DFT results

Within DFT-PBEsol, the (0001) surface of β-Si3N4 (P63/m) (7.3 Å film) is found to have an ionization energy of 5.71 eV.

Within DFT-r2SCAN, CaMgTe4 (P21/c) (remark: doubtful) is found to have a mean electron effective mass of 0.93 m_e.

Within DFT-HSE06, strontium nickel tungstate (100) (I4/m) (slab thickness = 11.2 Å) (remark: not the ground state) is found to have a net magnetic moment of 0.20 μB/atom.

Within DFT-PBEsol, substitutional Ge on the Al site (Ge_Al) (site 1 of 4) in Mo3Al8 (C2/m) (1-in-24 replacement) is found to have a substitution energy of 0.53 eV.

Substitutional S on the N site (S_N) (next to 2 Al) in In2Al2N3P (Cm) (1-in-12 replacement) was studied in RPBE (remark: doubtful: it includes the strain energy of another functional's geometry), where its substitution energy equals -0.05 eV.

Within SevenNet-0 (machine-learned potential), Cs2PbO3 (Cmcm) is found to have a volume of 23.6 Å³/atom.

NiFe (10-10) (R-3m) (slab thickness = 5.0 Å) was studied in PET-OMat-S (machine-learned potential), where its surface energy equals 2.31 J/m2.

Within DFT-r2SCAN, D03 Fe3Ga (110) (Fm-3m) (slab thickness = 6.0 Å) is found to have a net magnetic moment of 1.94 μB/atom.

Within WC, Ru2PtNi (110) (P4mm) (slab thickness = 7.6 Å) (remark: doubtful: it includes the strain energy of another functional's geometry) is found to have a surface energy of 2.84 J/m2.

Within AM05, a neutral Ge vacancy in A15 Mo3Ge (Pm-3n) (32-atom cell) is found to have a density of states within about 0.4 eV of the Fermi level of 0.486 states/eV per atom.

zinc blende tin carbide (F-43m) was studied in optB88-vdW, where its volume equals 16.7 Å³/atom.

iron diantimonide (010) (Pnnm) (slab thickness = 13.0 Å) was studied in DFT-PBE, where its density of states within about 0.2 eV of the Fermi level equals 0.824 states/eV per atom, its spin polarisation near the Fermi level equals -28.25 % and its largest spin moment on one atom equals 1.980 μB.

Within MACE-MPA-0 (machine-learned potential), substitutional C on the N site (C_N) (site 4 of 4) in Ge3Si3N8 (Imm2) (1-in-16 replacement) is found to have a substitution energy of 2.65 eV.

Within PET-OMat-S (machine-learned potential), Na2TaNbS6 (R3) is found to have a highest zone-centre vibration of the computed cell of 448.1 cm⁻¹.

A neutral Ti vacancy defect (Vac_Ti) in ZrTiN2 (R-3m) (32 atoms per supercell, pure elements as reference) was studied in DFT-PBEsol, where its formation energy equals 3.98 eV.

Within DFT-PBEsol, rock-salt SrS (Fm-3m) is found to have a volume of 26.7 Å³/atom. Measurements on SrS (Fm-3m) find a volume of 27.26 Å³/atom (diffraction).

A neutral In vacancy defect (Vac_In) in In4AsN3 (P-43m) (32 atoms per supercell, pure elements as reference) was studied in revPBE (remark: doubtful: it includes the strain energy of another functional's geometry), where its formation energy equals 0.43 eV.

Within PW91, a neutral Si vacancy defect (Vac_Si) in Ge2Si (C2/m) (+0.5% biaxial strain in the (001) plane (cubic {311}), 36-atom supercell) (remark: doubtful) is found to have a net spin moment of the cell of 0.236 μB and a largest spin moment on one atom of 0.033 μB.

InGa3Al2P6 (P1) was studied in PET-OMAD-S (machine-learned potential), where its formation energy equals -0.41 eV/atom.

Within DFT-PBE, Heusler ScCu2In (110) (Fm-3m) (slab thickness = 6.8 Å) is found to have a mean distance to the nearest neighbour of 2.761 Å, a distance between the film's outermost nuclei of 4.672 Å and a shortest distance between two atoms of 2.751 Å.

Within DFT-PBEsol, MgCdZnO3 (P21/m) is found to have a hole mass (harmonic mean over directions) of 0.901 m_e, a shear modulus (Hill average) of 60.21 GPa, a Young's modulus (Hill average) of 160.1 GPa, a Poisson's ratio (Hill average) of 0.330 and a longitudinal speed of sound in a polycrystal of 6.062 km/s.

Within DFT-r2SCAN, VMoC (Cm) (ε_biaxial = +1%, strain plane (11-20)) is found to have a density of states within about 0.4 eV of the Fermi level of 0.499 states/eV per atom.

A two-dimensional structure of bulk Janus 3R-MoSSe (2 layers thick) was studied in PBE+D3(BJ), where its hole mass (harmonic mean over directions) equals 1.030 m_e.

VCoNiSi3 (R3m) was studied in DFT-PBEsol, where its lattice constant a equals 3.779 Å and its lattice constant c equals 18.75 Å.